First-principles data

According to Stillinger-Weber (force field), Cd2Hg2SeTe3 (Cm) has a volume per atom of 32.3 Å³ per atom.

At the HSE06 level, a (11-20)-oriented AlB2-type GdB2 surface (4.9-Å-thick slab) shows a near-Fermi-level density of states (DOS, window half-width ≈ 0.2 eV) of 0.290 states/eV per atom, a spin polarization ratio near the Fermi energy of 36.24 % and a largest on-site spin moment of 7.134 Bohr magnetons.

According to r2SCAN+D3(BJ), a (001)-oriented tetragonal CaPd4P2 surface (P42/mnm) (3.7-Å-thick slab) has a near-Fermi-level density of states (DOS, window half-width ≈ 0.2 eV) of 0.383 states/eV per atom.

According to r2SCAN, a (100)-oriented monoclinic Ta2CoSi2 surface (C2/m) (16.8-Å-thick slab) has a surface energy γ of 2.66 J m-2.

At the r2SCAN level, a neutral H-site vacancy in a sheet of H3OBr (35 atoms/cell) (remark: doubtful) shows a CBM depth below vacuum of 6.50 eV.

According to r2SCAN, cubic Sc15MoN16 (Im-3m) has an a-axis length of 8.950 Å.

According to r2SCAN+D3(BJ), BaZnO2 (Pna21) has an E_form of -2.21 eV/atom.

At the r2SCAN level, Sc substituting for Zr in orthorhombic ZrCuGe (Pnma) (1 in every 8 substituted) shows a substitution energy of -0.08 eV.

At the r2SCAN level, a neutral Te self-interstitial in monoclinic BaCuCrTe3 (P21/m) (supercell size: 24 atoms, reference: pure elements) shows an E_form of 0.83 eV.

According to vdW-DF3-opt2, a (110)-oriented orthorhombic Bi2OSF2 surface (Pmc21) (10.3-Å-thick slab) has a valence band maximum below the vacuum level of 6.76 eV.

According to PET-OMat-S (machine-learned potential), orthorhombic PdNi2B (Cmcm) has a compression modulus of 200 GPa.

According to rev-vdW-DF2, a sheet of CdMn2Br6 (C2/m) (1 layer) has a magnetic moment per atom of 1.11 μB per atom.

According to rMS-RPBEl, CaSnTeO6 (P312) has a harmonic mean of the directional hole effective masses of 3.800 m0.

At the HISS level, trigonal Zr6Bi2As (P31m) shows a near-Fermi-level density of states (DOS, window half-width ≈ 0.4 eV) of 0.551 states/eV per atom.

According to PBEsol, cubic Ba4SO3 (P-43m) has a density of 4.535 g/cm^3, a mean nearest-neighbour distance of 2.622 Å, an a-axis length of 6.131 Å, a mean bond length at the O site for 4-fold coordination of 2.582 Å and a mean bond length at the S site for 4-fold coordination of 2.905 Å.

According to PBEsol, triclinic Li2MnF5 (P-1) has a largest on-site spin moment of 3.312 Bohr magnetons.

At the r2SCAN level, a (100)-oriented orthorhombic ordered Sn0.5Ge0.5S0.5Se0.5 surface (Pmmn) (4.0-Å-thick slab) shows a valence band maximum below the vacuum level of 5.03 eV.

According to PBEsol, trigonal ordered Hg2NI0.75Cl0.25 (P-3m1) has a harmonic mean of the directional hole effective masses of 0.577 m0, a G_VRH of 12.40 GPa, a Hill-averaged Young's modulus of 34.69 GPa, a largest normal-mode wavenumber at the simulation cell's Brillouin-zone center of 677.1 cm^-1, a ν_VRH of 0.399 and a longitudinal wave speed cL in a polycrystal of 3.059 km s⁻¹.

At the r2SCAN level, a (001)-oriented orthorhombic ordered Mg0.5Zn0.5S surface (Pnma) (13.7-Å-thick slab) shows a surface energy γ of 0.57 J m-2.

At the r2SCAN level, a neutral Sb-on-Lu antisite in LuSb2O4Cl (P4/mmm) (32-atom cell) shows a calculated largest spacing between adjacent energy levels near the Fermi level of 1.171 eV and a calculated ε(lowest unoccupied) − ε(highest occupied) of 1.171 eV.

According to BEEF-vdW, a neutral Se-site vacancy (site 2 of 6) in monoclinic Na2In2GeSe6 (Cc) (supercell size: 44 atoms, reference: pure elements) (remark: doubtful: it includes the strain energy of another functional's geometry) has an E_form of 0.95 eV.

According to r2SCAN, a film, in (110) orientation, of ScAu (approx. thickness 14 Å, Ti instead of the outermost Sc) has a work function Φ of 3.94 eV.

At the HSE06 level, a (10-11)-oriented hexagonal MgNi6Ge6 surface (P6/mmm) (11.4-Å-thick slab) shows a work function Φ of 3.92 eV.

At the HSE12s level, neutral antisite Ga on the Ir sublattice (5-fold site) in tetragonal Y2Ir3GaSi4 (P-4m2) (30 atoms/cell) (remark: doubtful: the average over energy may be far from the value at the Fermi level itself, and can even change the other way) shows a near-Fermi-level density of states (DOS, window half-width ≈ 0.4 eV) of 0.325 states/eV per atom.

At the r2SCAN level, a (10-10)-oriented rhombohedral ZnHfN2 surface (R-3m) (9.5-Å-thick slab) shows a surface energy γ of 2.23 J m-2.

At the PBEsol+DMFT level, Fe substituting for Ni in tetragonal CoPtNi2 (P4/mmm) (25% Fe doping) shows a largest screened d-shell local moment in the paramagnetic phase of 2.606 Bohr magnetons and an instantaneous d-shell moment (maximum over sites) of 2.840 Bohr magnetons.

At the HSE12s level, CaIrO3-type MgGeO3 shows a calculated largest spacing between adjacent energy levels near the Fermi level of 5.504 eV and a calculated ε(lowest unoccupied) − ε(highest occupied) of 5.504 eV. Experimentally, MgGeO3 (Pbca) has an optical gap of 5.68 eV (polycrystal, 295 K, diffuse reflectance).

At the HSE06+D3 level, a 2D slab of monoclinic ordered MoS1.5Te0.5 (P2/m) (layer count 3) (remark: doubtful) shows a CBM depth below vacuum of 4.63 eV.

According to HSE06, Mg4La2PtCu (Amm2) has a near-Fermi-level density of states (DOS, window half-width ≈ 0.2 eV) of 0.429 states/eV per atom.

At the HSE06 level, a neutral Cr-on-Al antisite in Ti4CrAlN2 (P-6m2) (32-atom cell) shows a largest on-site spin moment of 3.549 Bohr magnetons.

According to PET-OMat-S (machine-learned potential), Cd10S2Te3Se5 (Pm) has a volume per atom of 31.0 Å³ per atom.

At the r2SCAN level, Se substituting for P in orthorhombic ScZr2P (Cmcm) (1 in every 6 substituted) shows a near-Fermi-level density of states (DOS, window half-width ≈ 0.4 eV) of 0.825 states/eV per atom.